Calculations on scheelite-type CaZnF4 with r2SCAN meta-GGA yield a ΔE_f of -3.42 eV/atom.
Calculations on trigonal La4Y2O9 (P3m1) with GGA-PBE yield a computed max. energy gap near E_F of 3.876 eV and a computed energy gap between occupied and unoccupied states of 3.876 eV.
Calculations on trigonal WMoS2Te2 (P3m1) with PBE+D3(BJ) yield a unit-cell edge length a of 3.320 Å and a c-axis lattice parameter of 12.96 Å.
With GGA-PBEsol, we obtain for the monoclinic Hg2ZnSSe2 (0 1 0) surface (Cm) (film thickness 8.5 Å) a computed minimum direct band gap of 0.955 eV.
With HSE03, we obtain for the wurtzite mercury(II) telluride (10-10) surface (P63mc) (film thickness 4.0 Å) a computed E_g of 1.44 eV. Experimentally, bulk HgTe (F-43m) has a band gap of 0.0 eV (300 K).
Calculations on monoclinic ordered In0.2Ga0.8P (Cm) with PET-MAD-S 1.6 (machine-learned potential) yield a Debye temperature derived from elastic moduli of 387.6 K.
Calculations on GaP (R-3m) with DFT-LDA yield a unit-cell edge length a of 3.796 Å and a c-axis lattice parameter of 18.89 Å.
Calculations on a neutral Ge vacancy (site 3 of 3) in Ge3Si5 (P3m1) (32-atom cell, Ge-rich) with GGA-PBEsol yield an E_form of 3.00 eV.
Calculations on the (100) surface of MgTaNbO6 (P-421m) (9.5 Å film) with r2SCAN meta-GGA yield a VBM depth below vacuum of 8.30 eV.
Calculations on tetragonal KCdSb (P4/nmm) with GGA-PBEsol yield a unit-cell edge length a of 4.785 Å and a c-axis lattice parameter of 8.158 Å. Experiment gives KCdSb (P4/nmm) a = 4.778, c = 8.277 Å (tetragonal, powder XRD).
With GGA-PBE, we obtain for the orthorhombic ordered Hf0.5Zr0.5O2 (0 1 0) surface (Cmmm) (film thickness 6.9 Å) a conduction band minimum below the vacuum level of 3.76 eV.
With r2SCAN meta-GGA, we obtain for Bi substituting for S (next to 2 Pb and 4 Sn) in Pb3SnS4 (P4/mmm) (6.25% Bi) a unit-cell edge length a of 4.210 Å, a c-axis lattice parameter of 11.98 Å, an average distance from the dopant site to its 6 nearest neighbors of 3.086 Å and a lattice volume change on a per-atom basis of 1.299 %.
With SevenNet-l3i5 (machine-learned potential), we obtain for chlorine incorporated on the oxygen sublattice (next to 1 Al and 1 Ta) in tetragonal Pb2AlTaO6 (P4/mmm) (1 of 18 replaced) a substitution energy of 2.67 eV.
Calculations on a (0 0 1)-oriented surface of cubic nickel (Ni) (Fm-3m) (film thickness 3.5 Å) with GGA-PBEsol yield a WF of 5.13 eV. Measurements on it find a work function of 5.22 eV ((001) face).
Calculations on a 2D slab of rhombohedral Ta2Mo2O11 (R-3m) (1 monolayer) with GGA-PBE yield a computed E_g of 2.72 eV.
With RPBE, we obtain for the cubic PbBi (0 0 1) surface (Fm-3m) (film thickness 6.4 Å) (remark: doubtful: it includes the strain energy of another functional's geometry) a surface energy of -0.01 J/m^2.
With optB88-vdW, we obtain for the tetragonal AgCuO (1 0 0) surface (P4322) (film thickness 13.2 Å) a WF of 5.53 eV.
With DFT-LDA, we obtain for a 2D slab of monoclinic ZrSnS2Se2 (Pm) (number of layers: 2) (remark: doubtful) a WF of 6.16 eV.
With HSE06@PBE, we obtain for the rhombohedral ordered AlAs0.5Sb0.5 (11-20) surface (R3m) (film thickness 6.3 Å) a computed minimum direct band gap of 0.714 eV.
Calculations on the (111) surface of diamond cubic Si (Fd-3m) (12.6 Å film, hydrogen-capped) with HSEsol yield a conduction band minimum below the vacuum level of 3.62 eV.
With PET-OMat-S (machine-learned potential), we obtain for tetragonal Hf2ZrTi2N5 (I4/mmm) a single-crystal elastic constant C44 of 110.7 GPa and a ν_VRH of 0.261.
With GGA-PBE, we obtain for a neutral arsenic vacancy defect in monoclinic BaPd2As2 (P2/m) (30-atom simulation cell) a DOS near E_F (about ±0.4 eV) of 0.461 states/eV per atom.
With GGA-PBEsol, we obtain for the monoclinic Pt3S2Se4 (0 1 0) surface (C2/m) (film thickness 5.6 Å) a surface energy of 1.05 J/m^2.
Calculations on the (11-20) surface of MgCdSSe (P3m1) (6.3 Å film) with GGA-PBEsol yield a mean nearest-neighbour distance of 2.453 Å, a slab thickness d between the centres of the outermost atoms of 4.514 Å and a shortest interatomic distance of 2.373 Å.